Calculated properties

Within PBEsol, rhombohedral Na$_3$HgF$_6$ (#146) (remark: without LO-TO splitting) is found to have a highest zone-center phonon frequency of 401 cm⁻¹.
Within PBEsol, cubic SrInF$_6$ (#225) (remark: without LO-TO splitting) is found to have a highest zone-center phonon frequency of 510 cm⁻¹.
Within PET-MAD-S 1.6 (machine-learned potential), trigonal ZnO (#156) (remark: without LO-TO splitting) is found to have a highest zone-center phonon frequency of 556 cm⁻¹. As measured, ZnO (P63mc) has a highest zone-centre phonon of 551.7 cm⁻¹ (single crystal, 10 K, inelastic neutron scattering).
orthorhombic GaAl$_4$N$_5$ (#71) was studied in PET-OMat-S (machine-learned potential) (remark: without LO-TO splitting), where its highest zone-center phonon frequency equals 756 cm⁻¹.
Within PBEsol, monoclinic CaAsH (#11) (remark: without LO-TO splitting) is found to have a highest zone-center phonon frequency of 1843 cm⁻¹.
Within r2SCAN, tetragonal SrYCd$_4$ (#119) (in the SrYGa$_4$ lattice) (remark: without LO-TO splitting) is found to have a highest zone-center phonon frequency of 275 cm⁻¹.
Within PBEsol, MgCdO2 (R3m) (+2.4% biaxial strain in the (0001) plane) (remark: without LO-TO splitting) is found to have a highest zone-center phonon frequency of 533 cm⁻¹.
Within PBEsol, tetragonal Lu$_2$ScInN$_4$ (#123) (remark: without LO-TO splitting) is found to have a highest zone-center phonon frequency of 497 cm⁻¹.
Within PBEsol, Ti3NbC4 (R-3m) (remark: without LO-TO splitting) is found to have a highest zone-center phonon frequency of 723 cm⁻¹.
Within PBEsol, BaYZn4 (Immm) (on the lattice of CaYZn4) (remark: without LO-TO splitting) is found to have a highest zone-center phonon frequency of 199 cm⁻¹.
rhombohedral PbBrI (#166) was studied in rVV10 (remark: without LO-TO splitting), where its highest zone-center phonon frequency equals 131 cm⁻¹.
Within PBEsol, monoclinic Ag$_2$CdSiSe$_3$Te (#8) (+3% (100) biaxial strain, out-of-plane dimension fixed) (remark: without LO-TO splitting) is found to have a highest zone-center phonon frequency of 364 cm⁻¹.
orthorhombic CaLa$_2$PtAl$_3$Ge$_2$ (#38) was studied in PET-OMat-S (machine-learned potential) (remark: without LO-TO splitting), where its highest zone-center phonon frequency equals 298 cm⁻¹.
Within PBEsol, rhombohedral ZnHfO$_3$ (#148) (remark: without LO-TO splitting) is found to have a highest zone-center phonon frequency of 655 cm⁻¹.
Within MACE-MPA-0 (machine-learned potential), monoclinic CsKAgSb (#11) ((001) plane strained biaxially by -3.6%) (remark: without LO-TO splitting) is found to have a highest zone-center phonon frequency of 187 cm⁻¹.
orthorhombic CoNiAl$_2$ (#26) was studied in PBEsol (remark: without LO-TO splitting), where its highest zone-center phonon frequency equals 430 cm⁻¹.
Within r2SCAN, orthorhombic MgCd$_2$Te$_3$ (#36) (-0.75% [001] uniaxial strain) (remark: without LO-TO splitting) is found to have a highest zone-center phonon frequency of 250 cm⁻¹.
rhombohedral Hg$_4$ZnSe$_2$Te$_3$ (#160) ((11$\bar{2}$0) plane strained biaxially by -2%) was studied in PET-OMat-S+D3(BJ) (machine-learned potential) (remark: without LO-TO splitting), where its highest zone-center phonon frequency equals 183 cm⁻¹.
Within PBEsol, Sr2CdO3 (P-3m1) (remark: without LO-TO splitting) is found to have a highest zone-center phonon frequency of 437 cm⁻¹.
orthorhombic CdBe$_2$S$_2$Se (#44) was studied in PBEsol (remark: without LO-TO splitting), where its highest zone-center phonon frequency equals 562 cm⁻¹.
orthorhombic CdBe$_4$S$_2$Se$_3$ (#44) was studied in PBEsol (remark: without LO-TO splitting), where its highest zone-center phonon frequency equals 597 cm⁻¹.
orthorhombic NbMo$_5$PtCu (#25) was studied in PET-MAD-S 1.6 (machine-learned potential) (remark: without LO-TO splitting), where its highest zone-center phonon frequency equals 273 cm⁻¹.
monoclinic Ag$_2$ZnSiS$_3$Se (#8) (in the Ag$_2$CdSiS$_3$Se lattice) was studied in PBEsol (remark: without LO-TO splitting), where its highest zone-center phonon frequency equals 445 cm⁻¹.
Within PBEsol, tetragonal IrCuZnAl (#119) (remark: without LO-TO splitting) is found to have a highest zone-center phonon frequency of 303 cm⁻¹.